{"formula": "Ta22TlGa5SnC16", "sg": "P3m1", "xc": "r²SCAN", "computed band gap Eg [eV]": 0.0}
{"formula": "Mg8Cd15Zn8PtO32", "sg": "C2/m", "xc": "r²SCANh", "computed band gap Eg [eV]": 1.0}
{"formula": "Zn2NiO4", "sg": "P4122", "xc": "HSE06", "computed band gap Eg [eV]": 2.2}
{"formula": "BiSbO4", "sg": "P-1", "xc": "HSE06", "computed band gap Eg [eV]": 3.5}
{"formula": "CaGa2AlAs3", "sg": "R3m", "xc": "r²SCAN+rVV10", "computed band gap Eg [eV]": 0.6}
{"formula": "La5Pt2Bi5", "sg": "P-3m1", "xc": "HSE06", "computed band gap Eg [eV]": 0.0}
{"formula": "BeSe", "sg": "P4_2/mnm", "xc": "r²SCAN+rVV10", "computed band gap Eg [eV]": 3.2, "experiment": "BeSe (F-43m): band gap 4.0 eV"}
{"formula": "ordered Ba0.25Ca0.75O2", "sg": "P2/c", "xc": "HSE06", "computed band gap Eg [eV]": 4.2}
{"formula": "Al3BC", "sg": "P6_3mc", "xc": "HSE06", "computed band gap Eg [eV]": 0.6}
{"formula": "SrCa2Cd2As2Se2", "sg": "R-3m", "xc": "HSE06", "computed band gap Eg [eV]": 1.8}
{"formula": "Ru4Al3", "sg": "R-3", "xc": "r²SCAN", "computed band gap Eg [eV]": 0.0}
{"formula": "Sr2BeSb2", "sg": "P4_2/mcm", "xc": "r²SCAN+rVV10", "computed band gap Eg [eV]": 0.2}
{"formula": "Ta3Au", "sg": "P4/nmm", "xc": "revTPSS", "computed band gap Eg [eV]": 0.0, "experiment": "Ta3Au (A15, Pm-3n): band gap 0 eV (a metal, no gap)"}
{"formula": "SrHf2(CN2)5", "sg": "Pmmm", "xc": "r²SCAN", "computed band gap Eg [eV]": 1.9}
{"formula": "Cd2GeTe4", "sg": "I-4", "xc": "HSE06", "computed band gap Eg [eV]": 1.3}
{"formula": "YTi6S13Cl", "sg": "R3", "xc": "HSE06+D3", "computed band gap Eg [eV]": 1.2}
{"formula": "BaAl2C2", "sg": "Amm2", "xc": "HSE06", "computed band gap Eg [eV]": 1.3}
{"formula": "TlPF6", "sg": "R-3", "xc": "r²SCAN+rVV10", "computed band gap Eg [eV]": 6.5}
{"formula": "ZnSn3O7", "sg": "P2/m", "xc": "HSE06", "computed band gap Eg [eV]": 2.6}
{"formula": "Sn6SiO8", "sg": "P63mc", "xc": "evGW0", "computed band gap Eg [eV]": 3.3}
{"formula": "ordered Mg0.25Zn0.75Te", "sg": "I-42m", "xc": "HSE06", "computed band gap Eg [eV]": 2.4, "experiment": "Mg0.25Zn0.75Te (alloy, F-43m): band gap 2.4 eV (UV-vis-NIR transmittance)"}
{"formula": "Pr32RuBi15Sb15Te", "sg": "Pm-3m", "xc": "r²SCAN+rVV10", "remark": "4f levels left out", "computed band gap Eg [eV]": 0.0}
{"formula": "SnSb3S3Br5", "sg": "P1", "xc": "HSE06", "computed band gap Eg [eV]": 2.1}
{"formula": "CaV2O6", "sg": "I4/mmm", "xc": "HSE06", "computed band gap Eg [eV]": 2.0}